Simulation summary

crystal & symmetry & measured & theory & energy of formation [eV per atom] \\
\hline
Bi8Te9 & R-3m & formation enthalpy = -286.9 kJ/mol, or -0.1749 eV/atom (powder, 298 K, EMF of concentration cells) & rVV10 & -0.20 \\
IOY & P4/nmm & - & MACE-MPA-0+D3(BJ) (machine-learned potential) & -3.03 \\